Computed values

| Crystal | Space group | Functional | Cell volume per atom [Å³ per atom] | expt. |
|---|---|---|---|---|
| Sc4Co3In16 | P4/mmm | r²SCAN | 21.2 | - |
| Cs2PbNiBr6 | Fm-3m | r²SCAN+U+rVV10 | 33.5 | - |
| MgZn2-type Mn2Th | - | r²SCAN | 20.4 | - |
| TiTeSe4 | P2/m | r²SCAN+rVV10 | 25.1 | - |
| La2AsS | P4/mmm | r²SCAN+rVV10 | 27.4 | - |
| tetragonal Au3MgBa2Sb4 | P-4m2 | r²SCAN+rVV10 | 26.9 | - |
| YCu3Pt4O12 | Im-3 | r²SCAN+U | 10.7 | - |
| cubic AlMoTiHf | F-43m | r²SCAN | 17.2 | - |
| monoclinic NbON | C2/m | r²SCAN | 13.5 | NbON (P21/c): volume = 10.65 Å³/atom (diffraction) |
| monoclinic CoLa2Si | P21/m | r²SCAN | 25.3 | - |
| anticotunnite Cs2S | - | r²SCAN+rVV10 | 39.0 | volume = 39.93 Å³/atom (diffraction) |
| monoclinic VY3Li4O8 | C2 | r²SCAN+U | 11.7 | - |
| cubic SnPtPd2 | F-43m | r²SCAN | 16.2 | - |
| orthorhombic Sc3BS6 | Cmc21 | r²SCAN | 18.6 | - |
| orthorhombic Sn2Au2Mg5 | Cmce | r²SCAN | 21.9 | - |
| monoclinic RbH5P2O8 | C2/c | r²SCAN | 11.7 | - |
| orthorhombic Sn2PdSr | Cmcm | r²SCAN | 25.5 | - |
| tetragonal Au2Pd9Sc | P4/mmm | r²SCAN | 15.6 | - |
| D023 Al3Hf | - | r²SCAN | 16.9 | - |
| orthorhombic CoLaSrO4 | Cmcm | r²SCAN+U | 12.7 | - |
| tetragonal AuCuSb | P4/nmm | r²SCAN | 18.7 | - |
| monoclinic CsGeICl2 | Cm | r²SCAN+rVV10 | 35.5 | - |
| monoclinic Fe3ZnCa4Si8O24 | P2 | r²SCAN+U | 11.3 | - |
| tetragonal (NH4)3KCu2Cl8·4H2O | P-4 | r²SCAN+rVV10 | 11.5 | - |